Calculated properties

| Compound | Symmetry | System | Method | Remark | Result | lab value |
|---|---|---|---|---|---|---|
| InGa3Te2S2 | P3m1, no. 156 | - | HSE06+D3(BJ) | - | cell volume per atom 25.6 Å³/atom | - |
| Cu3PS4 | P-43m | - | r²SCAN | - | cell volume per atom 17.2 Å³/atom | Cu3PS4 (Pmn21): volume 17.52 Å³/atom (diffraction) |
| Sr4ZrPb3O12 | P-1, no. 2 | - | PBEsol | - | cell volume per atom 14.4 Å³/atom | - |
| Ti2CSb | R-3m | - | PBEsol+DMFT | - | largest long-lived d-shell local moment in the paramagnetic state 0.131 μ_B; maximum instantaneous local moment of a d shell 1.587 μ_B; quasiparticle mass enhancement 1.144 | - |
| SrMoO4 | I41/amd | - | PET-OMat-S (machine-learned potential) | - | cell volume per atom 17.3 Å³/atom | SrMoO4 (I41/a): volume 14.64 Å³/atom (298 K, diffraction) |
| BaLaScHfO6 | R3, no. 146 | - | SevenNet-0 (machine-learned potential) | doubtful: the cell and its end members may not have kept one structure | mixing energy relative to BaLa2HfO6 and BaSc2HfO6 in the R3 structure -10.17 meV atom⁻¹ | - |
| ordered Nb2Te0.5Se0.5 | Imma, no. 74 | - | rVV10 | - | B0 65 GPa | - |
| NaLi2H3I2ClBr3 | P1, no. 1 | - | PBEsol | - | calculated electronic band gap 3.95 eV | - |
| YAlF6 | Fm-3m | +1.5% biaxial strain in the (001) plane | PET-OMat-S (machine-learned potential) | - | elastic strain energy 5.495 meV atom⁻¹; mean in-plane stress σ∥ (positive = tensile) 3.491 GPa | - |
| LaCuAl5 | P4/mmm | - | SCAN+rVV10 | - | enthalpy of formation -0.25 eV atom⁻¹ | - |
| BaMg2As2 | I4/mmm, no. 139 | - | MS2 | - | cell volume per atom 25.5 Å³/atom | - |
| MoPdGeSi | Pmn21, no. 31 | - | PBEsol | - | Debye temperature derived from elastic moduli 377.2 K | - |
| SrZn2Cl4F2 | C2/m, no. 12 | - | PBEsol | - | Debye temperature derived from elastic moduli 226.8 K | - |
| ordered GaP0.4As0.6 | C2, no. 5 | constrained to the In5P2As3 lattice | PBEsol | - | calculated electronic band gap 0.00 eV | unstrained GaP0.4As0.6 (alloy, F-43m): band gap 1.91 eV (300 K) |
| MgCuInTe2S | Cm, no. 8 | - | evGW0@r²SCAN | - | calculated electronic band gap 0.58 eV | - |
| PtPdTe4 | P-3m1, no. 164 | - | r²SCAN | doubtful: the average over energy may be far from the value at the Fermi level itself, and can even change the other way | mean density of states in a window of roughly ±0.2 eV centred on EF 0.427 states/eV per atom | - |